First-principles data

- Ag2InGaTe4 (I-4), temperature: 300: DFT-PBEsol κ_L in the highest-conductivity direction (BTE, PBEsol, 300 K) 2.23 W/m·K, average κ_L at room temperature without isotope scattering (PBEsol, phonon BTE) 2.24 W/m·K, PBEsol-BTE ratio of four-phonon to total scattering for heat-transporting modes at room temperature 25.2 %, PBEsol BTE phonon MFP at 50% thermal conductivity accumulation at room temperature 118.7 nm, κ_L along a at room temperature (PBEsol, phonon BTE) 2.23 W/m·K, lattice thermal conductivity along the b axis at room temperature from the Boltzmann transport equation with PBEsol 2.23 W/m·K
- chalcopyrite MgSiAs2 (I-42d), temperature: 300: DFT-PBEsol κ_L in the highest-conductivity direction (BTE, PBEsol, 300 K) 11.70 W/m·K, average κ_L at room temperature without isotope scattering (PBEsol, phonon BTE) 11.52 W/m·K, PBEsol-BTE ratio of four-phonon to total scattering for heat-transporting modes at room temperature 13.0 %, PBEsol BTE phonon MFP at 50% thermal conductivity accumulation at room temperature 129.8 nm, κ_L along a at room temperature (PBEsol, phonon BTE) 11.70 W/m·K, lattice thermal conductivity along the b axis at room temperature from the Boltzmann transport equation with PBEsol 11.70 W/m·K
- chalcopyrite ZnSiAs₂, temperature: 300: DFT-PBEsol κ_L in the highest-conductivity direction (BTE, PBEsol, 300 K) 20.16 W/m·K, average κ_L at room temperature without isotope scattering (PBEsol, phonon BTE) 19.92 W/m·K, PBEsol-BTE ratio of four-phonon to total scattering for heat-transporting modes at room temperature 12.1 %, PBEsol BTE phonon MFP at 50% thermal conductivity accumulation at room temperature 280.2 nm, κ_L along a at room temperature (PBEsol, phonon BTE) 20.16 W/m·K, lattice thermal conductivity along the b axis at room temperature from the Boltzmann transport equation with PBEsol 20.16 W/m·K; vs experiment: thermal conductivity 14 W/(m K) (298 K)
- ordered Mg₀.₅Hg₀.₅Se (I4̄2d, #122), temperature: 300, grain: 20: DFT-PBEsol κ_L in the highest-conductivity direction (BTE, PBEsol, 300 K) 0.88 W/m·K, average κ_L at room temperature without isotope scattering (PBEsol, phonon BTE) 0.82 W/m·K, PBEsol-BTE ratio of four-phonon to total scattering for heat-transporting modes at room temperature 37.2 %, PBEsol BTE phonon MFP at 50% thermal conductivity accumulation at room temperature 23.6 nm, κ_L along a at room temperature (PBEsol, phonon BTE) 0.78 W/m·K, lattice thermal conductivity along the b axis at room temperature from the Boltzmann transport equation with PBEsol 0.78 W/m·K
- ordered Cd₀.₅Zn₀.₅Te₀.₇₅Se₀.₂₅ (C2, #5), temperature: 300: DFT-PBEsol κ_L in the highest-conductivity direction (BTE, PBEsol, 300 K) 4.87 W/m·K, average κ_L at room temperature without isotope scattering (PBEsol, phonon BTE) 4.83 W/m·K, PBEsol-BTE ratio of four-phonon to total scattering for heat-transporting modes at room temperature 18.7 %, PBEsol BTE phonon MFP at 50% thermal conductivity accumulation at room temperature 127.4 nm, κ_L along a at room temperature (PBEsol, phonon BTE) 4.62 W/m·K, lattice thermal conductivity along the b axis at room temperature from the Boltzmann transport equation with PBEsol 4.82 W/m·K
- InCu₂BSe₄ (I4̄, #82), temperature: 300: DFT-PBEsol κ_L in the highest-conductivity direction (BTE, PBEsol, 300 K) 3.69 W/m·K, average κ_L at room temperature without isotope scattering (PBEsol, phonon BTE) 3.65 W/m·K, PBEsol-BTE ratio of four-phonon to total scattering for heat-transporting modes at room temperature 11.3 %, PBEsol BTE phonon MFP at 50% thermal conductivity accumulation at room temperature 74.4 nm, κ_L along a at room temperature (PBEsol, phonon BTE) 3.69 W/m·K, lattice thermal conductivity along the b axis at room temperature from the Boltzmann transport equation with PBEsol 3.69 W/m·K
- ZnCd₂Te₃ (Cc, #9), temperature: 300: DFT-PBEsol κ_L in the highest-conductivity direction (BTE, PBEsol, 300 K) 4.72 W/m·K, average κ_L at room temperature without isotope scattering (PBEsol, phonon BTE) 4.49 W/m·K, PBEsol-BTE ratio of four-phonon to total scattering for heat-transporting modes at room temperature 22.3 %, PBEsol BTE phonon MFP at 50% thermal conductivity accumulation at room temperature 191.1 nm, κ_L along a at room temperature (PBEsol, phonon BTE) 4.71 W/m·K, lattice thermal conductivity along the b axis at room temperature from the Boltzmann transport equation with PBEsol 4.33 W/m·K
- Zn₂GeS₄ (I4̄2m, #121), temperature: 300: DFT-PBEsol κ_L in the highest-conductivity direction (BTE, PBEsol, 300 K) 15.46 W/m·K, average κ_L at room temperature without isotope scattering (PBEsol, phonon BTE) 11.81 W/m·K, PBEsol-BTE ratio of four-phonon to total scattering for heat-transporting modes at room temperature 11.0 %, PBEsol BTE phonon MFP at 50% thermal conductivity accumulation at room temperature 138.9 nm, κ_L along a at room temperature (PBEsol, phonon BTE) 9.23 W/m·K, lattice thermal conductivity along the b axis at room temperature from the Boltzmann transport equation with PBEsol 9.23 W/m·K
- CdMg₂Se₃ (Cc, #9), temperature: 300: DFT-PBEsol κ_L in the highest-conductivity direction (BTE, PBEsol, 300 K) 5.00 W/m·K, average κ_L at room temperature without isotope scattering (PBEsol, phonon BTE) 4.75 W/m·K, PBEsol-BTE ratio of four-phonon to total scattering for heat-transporting modes at room temperature 17.0 %, PBEsol BTE phonon MFP at 50% thermal conductivity accumulation at room temperature 116.7 nm, κ_L along a at room temperature (PBEsol, phonon BTE) 4.84 W/m·K, lattice thermal conductivity along the b axis at room temperature from the Boltzmann transport equation with PBEsol 4.35 W/m·K
- Al₃Ba₃N₅ (P1̄, #2), temperature: 300: DFT-PBEsol κ_L in the highest-conductivity direction (BTE, PBEsol, 300 K) 4.28 W/m·K, average κ_L at room temperature without isotope scattering (PBEsol, phonon BTE) 3.73 W/m·K, PBEsol-BTE ratio of four-phonon to total scattering for heat-transporting modes at room temperature 6.0 %, PBEsol BTE phonon MFP at 50% thermal conductivity accumulation at room temperature 54.9 nm, κ_L along a at room temperature (PBEsol, phonon BTE) 3.54 W/m·K, lattice thermal conductivity along the b axis at room temperature from the Boltzmann transport equation with PBEsol 3.70 W/m·K
- AgZn2InSe4 (I-42m), temperature: 300: DFT-PBEsol κ_L in the highest-conductivity direction (BTE, PBEsol, 300 K) 3.06 W/m·K, average κ_L at room temperature without isotope scattering (PBEsol, phonon BTE) 3.04 W/m·K, PBEsol-BTE ratio of four-phonon to total scattering for heat-transporting modes at room temperature 23.6 %, PBEsol BTE phonon MFP at 50% thermal conductivity accumulation at room temperature 83.3 nm, κ_L along a at room temperature (PBEsol, phonon BTE) 3.06 W/m·K, lattice thermal conductivity along the b axis at room temperature from the Boltzmann transport equation with PBEsol 3.06 W/m·K
- MoZnO₄ (P2/c, #13), temperature: 300: DFT-PBEsol κ_L in the highest-conductivity direction (BTE, PBEsol, 300 K) 5.26 W/m·K, average κ_L at room temperature without isotope scattering (PBEsol, phonon BTE) 3.56 W/m·K, PBEsol-BTE ratio of four-phonon to total scattering for heat-transporting modes at room temperature 10.3 %, PBEsol BTE phonon MFP at 50% thermal conductivity accumulation at room temperature 6.9 nm, κ_L along a at room temperature (PBEsol, phonon BTE) 3.49 W/m·K, lattice thermal conductivity along the b axis at room temperature from the Boltzmann transport equation with PBEsol 1.87 W/m·K
- spinel Mg₂SiO₄, temperature: 300, grain: 20: DFT-PBEsol κ_L in the highest-conductivity direction (BTE, PBEsol, 300 K) 30.19 W/m·K, average κ_L at room temperature without isotope scattering (PBEsol, phonon BTE) 31.12 W/m·K, PBEsol-BTE ratio of four-phonon to total scattering for heat-transporting modes at room temperature 3.8 %, PBEsol BTE phonon MFP at 50% thermal conductivity accumulation at room temperature 58.5 nm, κ_L along a at room temperature (PBEsol, phonon BTE) 30.19 W/m·K, lattice thermal conductivity along the b axis at room temperature from the Boltzmann transport equation with PBEsol 30.19 W/m·K; vs experiment: Mg2SiO4 (Pnma): thermal conductivity 0.034 W/(cm K) (ceramic, 298 K, sintered, bulk density 2.8 g/cm3)
- Mg₂SrSb₂ (P3̄m1, #164), temperature: 300: DFT-PBEsol κ_L in the highest-conductivity direction (BTE, PBEsol, 300 K) 6.49 W/m·K, average κ_L at room temperature without isotope scattering (PBEsol, phonon BTE) 6.53 W/m·K, PBEsol-BTE ratio of four-phonon to total scattering for heat-transporting modes at room temperature 12.6 %, PBEsol BTE phonon MFP at 50% thermal conductivity accumulation at room temperature 34.4 nm, κ_L along a at room temperature (PBEsol, phonon BTE) 6.49 W/m·K, lattice thermal conductivity along the b axis at room temperature from the Boltzmann transport equation with PBEsol 6.49 W/m·K
- CdGdRbTe₃ (Cmcm, #63), temperature: 300: DFT-PBEsol (remark: without scattering by spins) κ_L in the highest-conductivity direction (BTE, PBEsol, 300 K) 1.09 W/m·K, average κ_L at room temperature without isotope scattering (PBEsol, phonon BTE) 0.67 W/m·K, κ_L along a at room temperature (PBEsol, phonon BTE) 1.09 W/m·K, lattice thermal conductivity along the b axis at room temperature from the Boltzmann transport equation with PBEsol 0.24 W/m·K, phonon contribution to the thermal conductivity along c at room temperature (Peierls–Boltzmann equation, GGA-PBEsol) 0.67 W/m·K
- ZnAg₂SiSe₃S (Cm, #8), temperature: 300: DFT-PBEsol κ_L in the highest-conductivity direction (BTE, PBEsol, 300 K) 0.81 W/m·K, average κ_L at room temperature without isotope scattering (PBEsol, phonon BTE) 0.71 W/m·K, PBEsol-BTE ratio of four-phonon to total scattering for heat-transporting modes at room temperature 25.5 %, PBEsol BTE phonon MFP at 50% thermal conductivity accumulation at room temperature 4.6 nm, κ_L along a at room temperature (PBEsol, phonon BTE) 0.81 W/m·K, lattice thermal conductivity along the b axis at room temperature from the Boltzmann transport equation with PBEsol 0.75 W/m·K
- Bi₂Mg₂Ca (P3̄m1, #164), temperature: 300: DFT-PBEsol κ_L in the highest-conductivity direction (BTE, PBEsol, 300 K) 4.15 W/m·K, average κ_L at room temperature without isotope scattering (PBEsol, phonon BTE) 3.95 W/m·K, PBEsol-BTE ratio of four-phonon to total scattering for heat-transporting modes at room temperature 14.3 %, PBEsol BTE phonon MFP at 50% thermal conductivity accumulation at room temperature 39.2 nm, κ_L along a at room temperature (PBEsol, phonon BTE) 3.81 W/m·K, lattice thermal conductivity along the b axis at room temperature from the Boltzmann transport equation with PBEsol 3.81 W/m·K; vs experiment: thermal conductivity 2.91 W/(m K) (polycrystal, 295 K, less the electrons' part, measured total less Wiedemann-Franz electronic part)
- Ga₂Sc₄O (Fd3̄m, #227), temperature: 300, grain: 20: DFT-PBEsol (remark: without scattering by electrons; metallic, and in good metals electrons carry most of the heat; the lattice part leaves out scattering by electrons, so may be too high) κ_L in the highest-conductivity direction (BTE, PBEsol, 300 K) 2.27 W/m·K, average κ_L at room temperature without isotope scattering (PBEsol, phonon BTE) 2.27 W/m·K, κ_L along a at room temperature (PBEsol, phonon BTE) 2.27 W/m·K, lattice thermal conductivity along the b axis at room temperature from the Boltzmann transport equation with PBEsol 2.27 W/m·K, phonon contribution to the thermal conductivity along c at room temperature (Peierls–Boltzmann equation, GGA-PBEsol) 2.27 W/m·K
- Al₂MgO₄ spinel, temperature: 300: DFT-PBEsol κ_L in the highest-conductivity direction (BTE, PBEsol, 300 K) 33.25 W/m·K, average κ_L at room temperature without isotope scattering (PBEsol, phonon BTE) 33.63 W/m·K, PBEsol-BTE ratio of four-phonon to total scattering for heat-transporting modes at room temperature 2.8 %, PBEsol BTE phonon MFP at 50% thermal conductivity accumulation at room temperature 84.5 nm, κ_L along a at room temperature (PBEsol, phonon BTE) 33.25 W/m·K, lattice thermal conductivity along the b axis at room temperature from the Boltzmann transport equation with PBEsol 33.25 W/m·K; vs experiment: thermal conductivity 15 W/(m K) (ceramic)
- AlSiCN (P3m1), temperature: 300: DFT-PBEsol κ_L in the highest-conductivity direction (BTE, PBEsol, 300 K) 322.99 W/m·K, average κ_L at room temperature without isotope scattering (PBEsol, phonon BTE) 295.50 W/m·K, PBEsol-BTE ratio of four-phonon to total scattering for heat-transporting modes at room temperature 2.0 %, PBEsol BTE phonon MFP at 50% thermal conductivity accumulation at room temperature 461.9 nm, κ_L along a at room temperature (PBEsol, phonon BTE) 322.99 W/m·K, lattice thermal conductivity along the b axis at room temperature from the Boltzmann transport equation with PBEsol 322.99 W/m·K
- Cd4BeTe5 (I-4), temperature: 300: DFT-PBEsol κ_L in the highest-conductivity direction (BTE, PBEsol, 300 K) 4.08 W/m·K, average κ_L at room temperature without isotope scattering (PBEsol, phonon BTE) 3.95 W/m·K, PBEsol-BTE ratio of four-phonon to total scattering for heat-transporting modes at room temperature 17.9 %, PBEsol BTE phonon MFP at 50% thermal conductivity accumulation at room temperature 201.3 nm, κ_L along a at room temperature (PBEsol, phonon BTE) 4.08 W/m·K, lattice thermal conductivity along the b axis at room temperature from the Boltzmann transport equation with PBEsol 4.08 W/m·K
- GaZnAgTe₃ (C222₁, #20), temperature: 300: DFT-PBEsol κ_L in the highest-conductivity direction (BTE, PBEsol, 300 K) 3.94 W/m·K, average κ_L at room temperature without isotope scattering (PBEsol, phonon BTE) 3.65 W/m·K, PBEsol-BTE ratio of four-phonon to total scattering for heat-transporting modes at room temperature 19.5 %, PBEsol BTE phonon MFP at 50% thermal conductivity accumulation at room temperature 154.7 nm, κ_L along a at room temperature (PBEsol, phonon BTE) 3.11 W/m·K, lattice thermal conductivity along the b axis at room temperature from the Boltzmann transport equation with PBEsol 3.82 W/m·K
- kesterite-type SnZnCu₂S₄, temperature: 300, grain: 20: DFT-PBEsol κ_L in the highest-conductivity direction (BTE, PBEsol, 300 K) 12.39 W/m·K, average κ_L at room temperature without isotope scattering (PBEsol, phonon BTE) 12.43 W/m·K, PBEsol-BTE ratio of four-phonon to total scattering for heat-transporting modes at room temperature 20.9 %, PBEsol BTE phonon MFP at 50% thermal conductivity accumulation at room temperature 213.6 nm, κ_L along a at room temperature (PBEsol, phonon BTE) 12.13 W/m·K, lattice thermal conductivity along the b axis at room temperature from the Boltzmann transport equation with PBEsol 12.13 W/m·K; vs experiment: thermal conductivity 4.72 W/(m K) (300 K)
- MoO₅P (Cc, #9), temperature: 300: DFT-PBEsol (remark: without scattering by spins) κ_L in the highest-conductivity direction (BTE, PBEsol, 300 K) 6.06 W/m·K, average κ_L at room temperature without isotope scattering (PBEsol, phonon BTE) 4.18 W/m·K, κ_L along a at room temperature (PBEsol, phonon BTE) 5.98 W/m·K, lattice thermal conductivity along the b axis at room temperature from the Boltzmann transport equation with PBEsol 2.44 W/m·K, phonon contribution to the thermal conductivity along c at room temperature (Peierls–Boltzmann equation, GGA-PBEsol) 4.83 W/m·K